We ran MACE-MPA-0 (machine-learned potential) on Ag2SiTe3 [Cc] and found that its lowest optical phonon at the zone centre (negative if imaginary) is 27.83 cm⁻¹.
We ran HSE on MgZn3O4 [P-43m] (-3% strain applied along the [001] axis) and found that its calculated smallest direct gap is 2.875 eV. When MgZn3O4 (alloy, P63mc) is measured, the band gap is 3.83 eV (film, optical absorption).
We ran GGA-PBE on GeC3Si6 [Cm] and found that its density of states within about 0.2 eV of the Fermi level is 0.123 states/eV per atom.
When Ga4S3Te3 [Immm] (under 2 GPa) is calculated with PBE+D3(BJ), the volume is 21.3 Å³/atom.
We ran DFT-LDA on HfTi3Si4 [Pmc21] and found that its density of states within about 0.4 eV of the Fermi level is 0.401 states/eV per atom.
We ran PET-OMat-S (machine-learned potential) on ZrV2IrSi4 [Pm] and found that its formation energy is -0.45 eV/atom.
We ran GGA-PBEsol on KLaTi2O6 [P4/mmm] (input structure: Amm2 (No. 38)) and found that its formation energy is -3.19 eV/atom.
We ran GGA-PBEsol on GaAl [Cm] (strained +4.5% in shear between [001] and [010]) and found that its density of states within about 0.2 eV of the Fermi level is 0.387 states/eV per atom, its energy relative to the unstrained cell is 2.822 meV/atom and its shear stress is 0.952 GPa.